First-principles data

We ran r2SCAN+rVV10 on LiRhSe₂ (lithium rhodium selenide) [P3̄m1] (at 16 GPa) and found that its volume is 15.0 A^3/atom.
We ran MACE-MPA-0 (machine-learned potential) on N-Nb₂O₅ [C2/m] and found that its volume is 14.9 A^3/atom. As measured, Nb2O5 (C2/c) has a volume of 11.91 Å³/atom (diffraction).